r²SCAN gives NaGeSbO5 (space group C2/c) a mean atomic volume of 12.3 Å³ per atom. As measured, it has a volume of 12.21 Å³/atom (diffraction).

HSE predicts that anti-Ruddlesden-Popper Ca4Sb2O has a calculated direct gap E_g^dir of 1.84 eV.

vdW-DF-cx gives alpha-MoTe2 a mean atomic volume of 24.7 Å³ per atom. Experiment gives it a volume of 24.96 Å³/atom (diffraction).

r²SCAN gives Sn3Hg2F14 (space group I4/m) a heat of formation of -2.36 eV per atom.

r²SCAN predicts that MoCaN2 (space group P6_3/mmc) has a mean atomic volume of 11.2 Å³ per atom.

r²SCAN predicts that Y2CaGe (space group R-3m) has a magnetization M of 0.16 μB/atom.

r²SCAN predicts that (H3O)PbI3 (space group R3) has a mean atomic volume of 29.3 Å³ per atom.

r²SCAN gives In4YbCa (space group P-6m2) a magnetization M of 0.00 μB/atom.

r²SCAN predicts that MgK4Cl6 (space group R-3c) has a ρ of 2.13 g cm⁻³, an energy above the convex hull of competing phases of -6 meV/atom and an E_coh per atom of 3.41 eV per atom.

r²SCAN with independent particles and HSE06's gap predicts that AgMoO6As (space group Pnma) has an ion-clamped dielectric constant within the independent-particle approximation (IPA) of 4.21, an Abbe value of 20.2, a variation of the optical absorption onset with polarisation of 0.02 eV and a linear absorption coefficient at a wavelength of 589 nm of 0.00 per μm.

r²SCAN+rVV10 predicts that ZrCl4 (space group I4_1/amd) has a min. optical phonon freq. of 38 cm⁻¹ and a maximum zone-center phonon frequency with LO-TO splitting of 359 cm⁻¹.

GGA-PBEsol gives Pd3CaSi2 (space group P6/mmm) a magnetization M of 0.00 μB/atom.